Simulation summary

Compound  Space group  System  Theory  Remark  Result  expt.
beta-BiI  C2/m, monoclinic  -  r²SCAN+rVV10  -  density-of-states mass of the electrons 0.38 mₑ; electron mass in the lightest direction 0.11 mₑ; electron mass in the heaviest direction 2.27 mₑ; electrons' distance to the next band at their edge 0.63 eV; density-of-states mass of the holes 1.54 mₑ; hole mass in the lightest direction 0.52 mₑ  electron mass = 0.15 m_e (2.6e+18 carriers per cm³, in the basal plane, Shubnikov-de Haas cyclotron mass)
Ba5Zr5Ge2S19  P2_1/m, monoclinic  -  r²SCAN+rVV10  -  formation energy -1.80 eV/atom  -
Ti3Te  Pm-3m, cubic  -  r²SCAN  -  formation energy -0.33 eV/atom  -
h-ZrRuP  -  -  r²SCAN  -  width of the hyperbolic range of photon energy 0.00 eV; chroma C* 2; lightness L* 78; redness a* -1; yellowness b* 2; least plasma energy over polarisations 2.01 eV  -
KReO4(CO2)  C2, monoclinic  -  r²SCAN  -  volume 21.2 Å³/atom  -
LaCoGe2  R-3m  -  r²SCAN  the magnetic order is undecided  largest atomic moment 0.61 μB; magnetisation 0.07 T; size of the spin polarisation at Fermi level 24 %; lead of parallel spins over the best other order 4 meV per magnetic atom  -
La2ON  R-3m, rhombohedral  -  GGA-PBEsol  -  resistivity at 300 K 16.8 μΩ cm  -
CuIn  P2_13, cubic  -  r²SCAN  -  formation energy 0.11 eV/atom  -
Rb7Au3W2O8  P-42m, tetragonal  -  r²SCAN+rVV10  -  formation energy -1.55 eV/atom  -
YRh3B2  P6/mmm, hexagonal  -  r²SCAN  -  density 8.87 g/cm³; energy above competing phases 2 meV/atom; cohesive energy 6.24 eV/atom; states at Fermi level 0.36 per eV per atom  -
Li5InB3  C2/m, monoclinic  -  r²SCAN  -  volume 13.9 Å³/atom  -
NaCa2ScO4  Fmm2, orthorhombic  -  HSE  -  calculated band gap 5.61 eV  -
matlockite-type PbIF  -  -  HSE06+D3  -  formation energy -1.55 eV/atom  -
K3Au3As2  R-3m, rhombohedral  -  r²SCAN+rVV10  -  magnetic moment 0.00 μB/atom  -
hexagonal Laves phase CaMg2  -  wavelength: 250, thickness: 10  PBE, for the best-conducting or the mean polarisation  -  energy of the lowest plasmon for the best-conducting or the mean polarisation 9.68 eV  -
CaNiGa2  Cmcm, orthorhombic  -  r²SCAN  -  share of sunlight that a flat surface absorbs 40 %; plasmonic quality −ε1/ε2 at 633 nm 0.37; reflectance at 633 nm 55 %; transmittance of daylight through a film 10 nm thick 37 %; contrast of the reflectance between polarisations at 633 nm 4 points; mean ε2 of the transitions between bands from 800 to 2500 nm 30.4  -
SnBrF3  P4/mmm, tetragonal  -  HSE  -  calculated least direct gap 2.12 eV  -
Tl2Al2Sb2O7  P-3m1, trigonal  -  a calculation of effective masses (r²SCAN on HSE06's structure, without spin-orbit coupling)  -  hole mass in the lightest direction 3.57 mₑ; hole mass in the heaviest direction 8.02 mₑ; holes' distance to the next band at their edge 0.52 eV; electrons' least distance to the next band, among the states near their edge 0.84 eV; holes' least distance to the next band, among the states near their edge 0.09 eV  -
Zr4Ni4TlPb3  P-43m  -  GGA-PBEsol  -  density 10.17 g/cm³; states at Fermi level 0.53 per eV per atom  -
Tl4BaCl6  P4/mmm, tetragonal  -  r²SCAN+rVV10  -  volume 28.8 Å³/atom  -
AlCrO3  R3c, rhombohedral  -  HSE  -  calculated band gap 4.77 eV  -
HfGeTe4  Cmc21  -  r²SCAN+D4  -  volume 30.1 Å³/atom  volume = 29.03 Å³/atom (290 K, diffraction)
NaVO3  Cm, monoclinic  -  r²SCAN  -  formation energy -2.43 eV/atom  NaVO3 (monoclinic, C2/c): formation enthalpy = -1147 kJ/mol (298 K)
KPd3HgS2  R-3m, rhombohedral  -  GGA-PBEsol  -  resistivity at 300 K 8.3 μΩ cm  -
TiVAl  I4mm  no spin  r²SCAN  -  volume 15.2 Å³/atom  -
cubic Sc2O3  Ia-3  gap: HSE06, wavelength: 589, thickness: 500  r²SCAN+rVV10 with independent particles and HSE06's gap, at long wavelengths  -  long-wave refractive index by independent particles 1.98; long-wave birefringence by independent particles 0.000  refractive index = 1.964 (cubic)
IrNbO2Cl4  C2/m  -  derived from perturbation theory for the dielectric response (r²SCAN)  -  largest principal refractive index 2.61; largest principal Born charge of Nb 9.10 e  -
TiMoB4  P6/mmm  -  r²SCAN  -  formation energy -0.72 eV/atom  -
SbAsTe3  P-3m1, trigonal  -  optB86b-vdW  -  formation energy -0.04 eV/atom  -
BaSrNb2O6  P4/mmm  -  r²SCAN  -  formation energy -3.10 eV/atom  -
Li2Ge3SiTe5  P3m1  -  r²SCAN+rVV10  -  formation energy -0.23 eV/atom  -
Cs2NaSbCl6  R3m, rhombohedral  -  r²SCAN+rVV10  -  volume 44.1 Å³/atom  -